Calculated properties

1. Ca2PdO4 (Cmmm, no. 65): DFT-r2SCAN volume 14 Å3/atom
2. SiO2 (C2221), +3% uniaxial strain along [001]: DFT-r2SCAN volume 15 Å3/atom [experiment: unstrained SiO2 (C2221): volume 15.08 Å³/atom (diffraction)]
3. AlGa2PAs2 (I-4m2, no. 119): DFT (LDA) volume 21 Å3/atom
4. L12 NbRu3 (Pm-3m): PET-OMAD-S (machine-learned potential) volume 14 Å3/atom
5. Cu2HgIn2Se5 (Cm): GAM volume 28 Å3/atom
6. TeBr3 (Cm, no. 8), at 1.5 GPa: r2SCAN+D3(BJ) volume 31 Å3/atom
7. Ti4V4C3N (I4mm, no. 107): DFT-r2SCAN volume 11 Å3/atom
8. Sc4InAl2N7 (R3m, no. 160): DFT-r2SCAN volume 11 Å3/atom